First-principles data

rhombohedral Al2MgO6Zr (R32) (pressurized to 4.5 GPa) was studied in rigid-ion Morse (force field), where its cell volume per atom equals 9 Å^3/atom. Within r2SCAN, tetragonal Li2Se7SrTa2 (I4/mmm) is found to have an E_f of -1.1 eV/atom. Within PBE, MgHg3Ge2Se8 (C2) (+1.6% biaxial strain in the (001) plane) is found to have a lattice parameter a of 8.360 Å, a unit-cell parameter b of 11.73 Å, a lattice parameter c of 8.180 Å, a mass per unit volume of 5.811 g/cc, a mean nearest-neighbour (NN) spacing of 2.497 Å and a min. Mg–1NN distance of 2.632 Å. Ca2Ge (P63/mmc) (at 8 GPa) was studied in TPSS, where its N(E) within ~0.2 eV of EF equals 0.074 states/eV per atom. Within LDA, orthorhombic CN2TaW2 (Amm2) (remark: doubtful: it includes the strain energy of another functional's geometry) is found to have an E_f of -0.8 eV/atom. BiSbSe2Te (R3m) (+1.5% biaxial strain in the (0001) plane, other dimensions held) was studied in PBE+D3(BJ), where its mean nearest-neighbour (NN) spacing equals 2.925 Å, its min. Sb–1NN distance equals 2.842 Å and its maximum distance from Sb to its first-shell neighbors equals 3.161 Å. Within r2SCAN, a two-dimensional structure of S2Se4Sn3 (in-plane uniaxial ε = +1%, ⊥ shortest lattice translation) is found to have an IP of 6.6 eV. tetragonal Ba2O6TiZr (P4/mmm) (+1.5% strain applied along the [001] axis) was studied in PET-OMat-S+D3(BJ) (machine-learned potential), where its strain energy equals 1.753 meV per atom and its longitudinal stress in uniaxial tension (+) or compression (−) equals 2.149 GPa. orthorhombic AsGa2P (Pmc21) (+1.2% strain applied along the [010] axis) was studied in PBE, where its cell volume per atom equals 22 Å^3/atom. Within PET-OMAD-S (machine-learned potential), orthorhombic MoRu3Si3Ti2 (Amm2) is found to have an E_f of -0.7 eV/atom. A two-dimensional structure of MoS4W (in-plane uniaxial ε = +6%, ⊥ shortest lattice translation) was studied in PBEsol (remark: without LO-TO splitting), where its highest Γ-point phonon frequency equals 447 cm^-1. Within MACE-MPA-0 (machine-learned potential), orthorhombic CaNi5SrZn5 (Cmm2) is found to have a lowest Γ-point phonon frequency excluding acoustic modes (imaginary reported as negative) of 49.04 cm^-1. hexagonal MnS4V (P-6m2) was studied in PBE+D3(BJ), where its cell volume per atom equals 16 Å^3/atom. Within EAM (force field), tetragonal CoCuTi2 (P4/mmm) (+2% strain applied along the [100] axis) is found to have a strain energy of 1.079 meV per atom and a longitudinal stress in uniaxial tension (+) or compression (−) of 1.356 GPa. Within PBE, CdAg (Pm-3m) is found to have a cell volume per atom of 19 Å^3/atom. As measured, CdAg (Pm-3m) has a volume of 18.46 Å³/atom (diffraction). Within PET-OMAD-S (machine-learned potential), monoclinic GeNi8Si3 (Pm) (-1.2% strain applied along the [001] axis) is found to have a cell volume per atom of 11 Å^3/atom. Within LDA, wurtzite gallium nitride is found to have a cell volume per atom of 11 Å^3/atom. Measurements on it find a volume of 11.52 Å³/atom (diffraction). trigonal SSeZn2 (P3m1) (-1.5% equibiaxial strain in (0001)) was studied in RPBE, where its strain energy equals 4.062 meV per atom and its mean in-plane normal stress in the tension-positive convention equals -1.899 GPa. GaAlN2 (P3m1) (+2.4% biaxial strain in the (0001) plane) was studied in PBE, where its calculated lowest direct bandgap equals 2.185 eV. Within PET-OMAD-S (machine-learned potential), trigonal Cd4Hg2SSe5 (P3m1) (-0.8% equibiaxial strain in (11-20)) is found to have a cell volume per atom of 28 Å^3/atom. Within PET-OMat-S (machine-learned potential), W3Mo5 (Cmm2) (+3.6% uniaxial strain along [100]) is found to have a cell volume per atom of 16 Å^3/atom. Within PBEsol, orthorhombic GeO4Sn (Cmmm) (pressurized to 2.5 GPa) is found to have a calculated lowest direct bandgap of 1.095 eV. Within rev-vdW-DF2, tetragonal hafnium oxide (I4/m) is found to have a cell volume per atom of 14 Å^3/atom. When HfO2 (P21/c) is measured, the volume is 11.53 Å³/atom (diffraction). cubic O3PbV (antiferromagnetic order between adjacent (111) planes) was studied in PBE, where its mass per unit volume equals 8.589 g/cc and its mean nearest-neighbour (NN) spacing equals 2.110 Å. Within LDA, face-centered cubic molybdenum is found to have a N(E) within ~0.2 eV of EF of 1.158 states/eV per atom and a mean carrier speed at the Fermi energy of 5.837 10⁵ m/s. cubic InNd4Ni (F-43m) was studied in PBE, where its E_f equals -0.3 eV/atom. orthorhombic Co4MoRu2W (Amm2) (+1% equibiaxial strain in (001)) was studied in WC, where its calculated bandgap energy equals 0.0 eV. hexagonal C2Mo (P6222) was studied in PBE, where its cell volume per atom equals 9 Å^3/atom. ScSn3Si4 (Pm-3m) was studied in PBE, where its N(E) within ~0.2 eV of EF equals 0.612 states/eV per atom. monoclinic B2N3Sc (Cm) was studied in PBE, where its calculated bandgap energy equals 0.8 eV. Within r²SCAN+SOC, rutile tungsten dioxide (-1% equibiaxial strain in (110)) is found to have a N(E) within ~0.2 eV of EF of 0.217 states/eV per atom. Within PBE, cubic Ru3Ta (Pm-3m) is found to have an incompressibility of 286 GPa.